First-principles data

Formula, Space group, System, Theory, Remark, Calculated bandgap energy [eV], observed
RbZnCoH6, P312, -, HSE06 hybrid DFT, -, 3.17, -
HgMg5Se4Te2, P3m1, -, TM, -, 0.83, -
In2AlP3, "Cmcm, #63", -, DFT (PBEsol), -, 0.00, -
Sn2CdZnSe4, "I-42m, #121", -, HSE06 hybrid DFT, -, 0.82, -
Si2C3, "C2/m, #12", +2% uniaxial strain parallel to [100], HSE06 hybrid DFT, -, 2.00, -
MoPtAgAl, "F-43m, #216", -, PBEsol+SOC, -, 0.00, -
V3NbNi2, "P4/mmm, #123", -, SCAN+rVV10, -, 0.00, -
HfTa2Rh3Zn6, "Cmm2, #35", -, mTASK, -, 0.00, -
Ga3PAs2, "I-4m2, #119", -, r²SCAN+rVV10, -, 1.42, -
SnTiSe4, "P-42c, #112", at p = 4.5 GPa, HSE06 hybrid DFT, doubtful, 0.28, -
Sb2Sc2Se3Te3, R3m, -1.5% biaxial strain in the (0001) plane, HSE06+D3, -, 0.76, -
wurtzite-kesterite Ag2ZnSiS4, -, -, B3PW91, -, 3.26, "optical gap = 3.28 eV (at an unstated temperature, by diffuse reflectance spectroscopy)"
C8H6Te2, "P21/c, #14", -, rVV10, -, 1.73, -
ZrNbO4, R-3m, -, r2SCAN meta-GGA, -, 0.00, -
ScZr3Cu4, "I4/mmm, #139", "I4/mmm-ordered, unlike-pair fraction 42%", r2SCAN meta-GGA, -, 0.00, -
Bi4S3, "R-3m, #166", -, DFT-LDA, -, 0.00, -